Computed values

crystal  symmetry  system  theory  remark  result  lab value
TaNb$_2$W$_3$C$_5$  Cm, No. 8  (010) biaxial strain, ε = -2%  DFT (PBEsol)  -  cell volume per atom 11 Å³ per atom  -
Ta$_2$W$_3$MoC$_6$  Cm, No. 8  -  DFT (PBEsol)  -  DOS within ~0.4 eV of E$_F$ 0.424 states/eV per atom  -
HfZrC$_2$  R$\bar{3}$m, No. 166  -  r2SCAN meta-GGA  -  lowest q = 0 optical phonon frequency ν$_{opt}$ (minus sign if imaginary) 156.6 cm-1  -
Mo2S3Se  -  sheet, -2.4% biaxial strain in its plane  r2SCAN meta-GGA  doubtful  ionization potential (IP) 6.1 eV  -
ZnPbO$_2$  P4mm, No. 99  -  HSE06@PBE  -  calculated minimum direct band gap 3.185 eV  -
CSi$_7$  P$\bar{4}$m2, No. 115  -  PET-OMat-S (machine-learned potential)  -  bulk modulus B$_0$ 101 GPa  -
RbKAs$_2$F$_{12}$  P$\bar{1}$, No. 2  -  DFT (PBEsol)  -  harmonic mean of the directional hole effective masses 5.352 m_0; polycrystalline shear modulus in the Voigt-Reuss-Hill approximation 6.30 GPa; Hill-averaged Young's modulus 16.05 GPa; ν (Hill average) 0.274; longitudinal sound velocity v$_l$ (polycrystalline) 2.426 km/s  -
GaPO$_4$  I$\bar{4}$, No. 82  -  r2SCAN meta-GGA  -  polycrystalline shear modulus in the Voigt-Reuss-Hill approximation 19.87 GPa; Hill-averaged Young's modulus 47.55 GPa; elastic stiffness c11 59.46 GPa; elastic stiffness c12 -9.97 GPa; elastic stiffness c13 22.74 GPa  -
atokite (Pd$_3$Sn)  -  -  MACE-MPA-0 (machine-learned potential)  -  cell volume per atom 17 Å³ per atom  volume 15.71 Å³/atom (diffraction)
cubic LaFeO3  Pm-3m  -  r2SCAN meta-GGA  -  magnetic moment 0.8 μB per atom  LaFeO3 (orthorhombic perovskite, Pnma): saturation moment per atom 0.0088 μB (single crystal, in a saturating field, weak ferromagnetic moment of canted antiferromagnet, bulk)
SnSi4C5  I-4m2  -  DFT (PBEsol)  -  elastic stiffness c33 339.7 GPa; elastic stiffness c44 192.0 GPa  -
NiCu3  C2/m  +1.5% biaxial strain in the (001) plane  DFT (PBEsol)  -  cell volume per atom 11 Å³ per atom  -
CdHgSSe  R3m, No. 160  -  Stillinger-Weber (force field)  -  cell volume per atom 26 Å³ per atom  -
AlGa2N3  P3m1  -  PBE0@PBE  -  calculated minimum direct band gap 4.501 eV  AlGa2N3 (alloy, P63mc): band gap 4.09 eV (film, photoluminescence peak)
FeCoGeSi  P2$_1$, No. 4  (001) biaxial strain, ε = +1%  PET-OMat-S (machine-learned potential)  -  cell volume per atom 12 Å³ per atom  -
Fe$_7$Rh$_4$Ni$_3$  Pm, No. 6  -  DFT (PBEsol)  -  ΔE$_f$ 0.0 eV atom⁻¹  -
TaNbSb$_2$O$_{10}$  Pm, No. 6  (100) biaxial strain, ε$_∥$ = +1.5%, ε$_⊥$ = 0  PET-OMAD-S (machine-learned potential)  -  energy difference ΔE with respect to the unstrained lattice 8.391 meV per atom; average in-plane stress (σ$_{xx}$ + σ$_{yy}$)/2 (tensile > 0) 6.375 GPa  -
CsAgO  I4/mmm, No. 139  I4/m starting geometry  B3LYP  doubtful: it includes the strain energy of another functional's geometry  energy difference ΔE with respect to the I4/mmm phase 0.20 meV per atom  -
CrI$_2$  P2$_1$, No. 4  uniaxial strain ε = -2% along [100]  PBE+D3(BJ)  doubtful: the gap is so narrow that the bands may be inverted  harmonic mean of the directional hole effective masses 1.978 m_0  -
GeInSbSe4  -  sheet  rev-vdW-DF2  -  calculated energy band gap 0.6 eV  -
Mg$_2$ZnO$_3$  P3m1, No. 156  P3m1 ordering, 17% unlike pairs  DFT-LDA  -  cell volume per atom 11 Å³ per atom  -
Mg$_2$H$_2$O$_3$  -  2D sheet  DFT (PBEsol)  without LO-TO splitting  top zone-centre optical mode 3842 cm-1  -
FeCo8Ni  P3m1  -  EAM (force field)  -  lowest q = 0 optical phonon frequency ν$_{opt}$ (minus sign if imaginary) 40.70 cm-1  -
quartz (SiO$_2$)  P3$_1$21, No. 152  (0001) biaxial strain, ε = +2.4%  DFT (PBEsol)  doubtful  harmonic mean of the directional hole effective masses 3.480 m_0  -